Computed values

## Pt2CoNiAl4 (space group P4mm, #99)
HSE results
average volume per atom: 12.9 Å3/atom

## zincblende HfN
vdW-DF-cx results
remark: doubtful: it includes the strain energy of another functional's geometry
total energy with respect to the P63/mmc structure: 353.0 meV atom⁻¹

## Ir7Pt (space group Fmm2, #42), -3% [001] uniaxial strain
GFN1-xTB (tight binding) results
average volume per atom: 15.7 Å3/atom

## WSn2 (space group Fddd, #70)
SG4 results
density of electronic states g(E) within roughly 0.4 eV on either side of the Fermi level: 0.450 states/eV per atom

## NbWCo9Cu (space group R3m)
r²SCAN results
formation energy per atom: 0.12 eV per atom

## PdO2F2 (space group P-1), at 1 GPa
HSE06+D3 results
average volume per atom: 12.4 Å3/atom

## MgPt5Pd2 (space group I4/mmm)
r²SCAN results
a-axis length: 3.910 Å
c-axis length: 15.81 Å
mass density: 16.66 g/cc
mean distance to the closest neighbouring atom: 2.758 Å

## MgLa2SnO6 (space group R-3)
GW (G₀W₀@HSE06) results
calculated band-gap energy: 6.77 eV

## TiSHBr (space group R3m)
DFT-LDA results
remark: doubtful: it includes the strain energy of another functional's geometry
formation energy per atom: -1.24 eV per atom

## Bi2OS2 (space group P4/nmm, #129)
HISS results
calculated band-gap energy: 1.45 eV
experiment: band gap 0.99 eV (tetragonal layered, CeOBiS2 type, powder, diffuse reflectance)

## BaScRhO6 (space group P-31c, #163), -3% isotropic strain within the (0001) plane
r²SCAN results
magnetic moment: 0.22 μ_B/atom

## Ba4NiBiO8 (space group Cmmm), +1.5% uniaxial strain along [001]
MACE-MPA-0 (machine-learned potential) results
total energy per atom referenced to zero strain: 1.166 meV atom⁻¹
tension-positive uniaxial stress: 1.453 GPa

## URuSb2 (space group P4/nmm, #129)
GGA-PBEsol results
magnetic moment: 0.30 μ_B/atom

## α-Fe, -1.6% [111] uniaxial strain
PET-OMat-S (machine-learned potential) results
average volume per atom: 11.3 Å3/atom
experiment: unstrained Fe (Im-3m): volume 11.73 Å³/atom (diffraction)

## Mg2HgZnSe4 (space group R3m, #160)
PET-OMat-S (machine-learned potential) results
formation energy per atom: -0.83 eV per atom

## Ca2Al2Te5 (space group P-3m1, #164), +0.8% isotropic strain within the (0001) plane
HSE03 results
calculated direct band gap: 0.833 eV